First-principles data

With DFT (r2SCAN), we obtain for HgMg3Te4 (Amm2) (+1% uniaxial strain along [001]) (remark: doubtful) an average high-frequency dielectric constant of 6.370 and a polarization-averaged long-wavelength refractive index of 2.524.
Calculations on MgCu2HfTe4 (I-42m) (-3% biaxial strain in the (001) plane, other dimensions held) with DFT-PBEsol (remark: doubtful) yield an average high-frequency dielectric constant of 10.70 and a polarization-averaged long-wavelength refractive index of 3.271.
Calculations on NaIn2Cl3 (C2/m) with DFT-PBEsol yield an average high-frequency dielectric constant of 4.977 and a polarization-averaged long-wavelength refractive index of 2.231.
Calculations on Li3H3ICl2Br3 (Cm) with DFT (r2SCAN) yield an average high-frequency dielectric constant of 2.687 and a polarization-averaged long-wavelength refractive index of 1.639.
With DFT-PBEsol, we obtain for Au2Al2Se3S (P1) (remark: doubtful) an average high-frequency dielectric constant of 10.48 and a polarization-averaged long-wavelength refractive index of 3.237.
Calculations on Ag3PS4 (Pmn2_1) (+0.5% biaxial strain in the (100) plane) with DFT-PBEsol (remark: doubtful) yield an average high-frequency dielectric constant of 7.859 and a polarization-averaged long-wavelength refractive index of 2.803.
With DFT-PBEsol, we obtain for CaLaAgS3 (P21/m) (remark: doubtful) an average high-frequency dielectric constant of 7.065, an average lattice thermal conductivity at 300 K of 1.796 W/mK, a mean κ_lat of the monoisotopic crystal at T = 300 K of 1.801 W/mK and a polarization-averaged long-wavelength refractive index of 2.658.
Calculations on Al3SbAs2 (I-4m2) with DFT-PBEsol (remark: doubtful) yield an average high-frequency dielectric constant of 10.72 and a polarization-averaged long-wavelength refractive index of 3.274.
With DFT (r2SCAN), we obtain for Zn5In2S8 (I-4m2) an average high-frequency dielectric constant of 5.566, a polarization-averaged long-wavelength refractive index of 2.359 and a double refraction (ne − no) of 0.005.
Calculations on chalcopyrite AgGaS2 with PBEsol+D3(BJ) (remark: doubtful) yield an average high-frequency dielectric constant of 7.544 and a polarization-averaged long-wavelength refractive index of 2.747. When it is measured, the electronic permittivity is 5.7 (optical reflectivity) and the refractive index is 2.32 (chalcopyrite).
With DFT-PBEsol, we obtain for Ca2CdP2 (P3m1) (remark: doubtful) an average high-frequency dielectric constant of 9.992, an average lattice thermal conductivity at 300 K of 2.307 W/mK, a κL along the c axis at 300 K of 2.213 W/mK, a mean κ_lat of the monoisotopic crystal at T = 300 K of 2.326 W/mK and a polarization-averaged long-wavelength refractive index of 3.161.
With DFT (r2SCAN), we obtain for BeZn3TeS3 (Cm) an average high-frequency dielectric constant of 5.985 and a polarization-averaged long-wavelength refractive index of 2.446.
With r2SCAN+D4, we obtain for KRbAg2O4 (Amm2) an average high-frequency dielectric constant of 3.933 and a polarization-averaged long-wavelength refractive index of 1.983.
Calculations on Al6As5N (P31m) with DFT-PBEsol (remark: doubtful) yield an average high-frequency dielectric constant of 9.686, an average lattice thermal conductivity at 300 K of 24.51 W/mK, a lattice thermal conductivity κ⊥ (normal to c) at 300 K of 24.66 W/mK, a κL along the c axis at 300 K of 24.21 W/mK, a mean κ_lat of the monoisotopic crystal at T = 300 K of 24.51 W/mK and a polarization-averaged long-wavelength refractive index of 3.112.
Calculations on IrAsTe (Pca21) with DFT-PBEsol (remark: doubtful) yield an average high-frequency dielectric constant of 19.33, an average lattice thermal conductivity at 300 K of 21.48 W/mK, a mean κ_lat of the monoisotopic crystal at T = 300 K of 22.09 W/mK and a polarization-averaged long-wavelength refractive index of 4.397.
With DFT-PBEsol, we obtain for AlIn3S2Se4 (P1) (remark: doubtful) an average high-frequency dielectric constant of 6.997 and a polarization-averaged long-wavelength refractive index of 2.645.
Calculations on SrSiTeO6 (P-6c2) with DFT (LDA) yield an average high-frequency dielectric constant of 3.341, a polarization-averaged long-wavelength refractive index of 1.828 and a double refraction (ne − no) of -0.145.
Calculations on Cs2KAg3C6 (C2/m) with DFT (r2SCAN) yield an average high-frequency dielectric constant of 3.146 and a polarization-averaged long-wavelength refractive index of 1.774.
With DFT-PBEsol, we obtain for HfSiO4 (Pnc2) (on the lattice of SiGeO4) an average high-frequency dielectric constant of 4.376 and a polarization-averaged long-wavelength refractive index of 2.092. Experimentally, unstrained HfSiO4 (phase not stated) has an electronic permittivity of 3.8.
With r2SCAN+D3(BJ), we obtain for LiZrNO (Pmmn) an average high-frequency dielectric constant of 5.980 and a polarization-averaged long-wavelength refractive index of 2.445.
Calculations on LiAg3I4 (I-42m) with DFT-PBEsol yield an average high-frequency dielectric constant of 4.791, a polarization-averaged long-wavelength refractive index of 2.189 and a double refraction (ne − no) of -0.001.
With N12, we obtain for KTlInTaSe4 (I222) an average high-frequency dielectric constant of 6.739 and a polarization-averaged long-wavelength refractive index of 2.596.
Calculations on BaYAgTe3 (Cmcm) with DFT-PBEsol (remark: doubtful) yield an average high-frequency dielectric constant of 9.523 and a polarization-averaged long-wavelength refractive index of 3.086.
Calculations on RhInBr6 (C2) with N12 yield an average high-frequency dielectric constant of 4.728 and a polarization-averaged long-wavelength refractive index of 2.174.